According to a hybrid's calculation of manganese's light (HSE06 ΔSCF on r2SCAN+U's structure, scaled to measurement), Mg27Te16Se7S4 (F-43m) has an Eem(Mn²⁺) of 2.46 eV.
At the r2SCAN+rVV10 level, InGa2Te3 (C2/m) shows a calculated density of 5.37 g/cm³, an energy relative to competing phases of 2 meV atom⁻¹ and an E_coh of 3.11 eV atom⁻¹.
At the r2SCAN+U level, V2O5 (P4/n) shows a shear modulus G of 31 GPa and a modulus of elasticity of 70 GPa.
According to DFT (r2SCAN), the (111) sodalite-type Ca4Al6O13 surface (remark: may be polar) has a surface energy of 1.55 J/m^2.
According to DFT (r2SCAN), Ti3Pd5In (P4/mmm) has a V/N of 16.0 Å^3/atom.
At the r2SCAN, averaged at 300 K, over all directions level, MgZn2Be3S6 (Pna21) shows an average hole effective mass of 1.18 m_e.
At the r2SCAN0 level, Li2HfNb6O11 (P-3m1) shows a net magnetization of 0.00 Bohr magnetons per atom.
According to HSE06, as a correction to r2SCAN+rVV10, the (101) surface of Sn(SO4)F2 (P21/c) (remark: about 0.7 eV less on a face of like energy) has an IP_HSE06 of 11.89 eV and an EA (HSE06, most stable surface) of 5.92 eV.
According to r2SCAN+U, the (100) surface of WO2 (Pna21) has an ionization potential of 4.65 eV.
At the the study of doping limits (r2SCAN, against HSE06's band edges) level, LiZrNiIn (F-43m) shows a p-type dopability limit above the valence band edge of -0.26 eV and an upper limit of the Fermi level under n-type doping, measured down from the CBM of 0.09 eV.
At the the study of a defect (r2SCAN, against HSE06's band edges, with one trapped carrier's self-interaction removed) level, the point defect As(Se) in La6Zn2O6Te2Se3 (Imm2) shows an E_form (mid-gap Fermi level, growth conditions favoring the defect) of 0.34 eV.
At the DFT (r2SCAN) level, ZnCN2 (P42/mmc) shows an E_form of -0.10 eV atom⁻¹.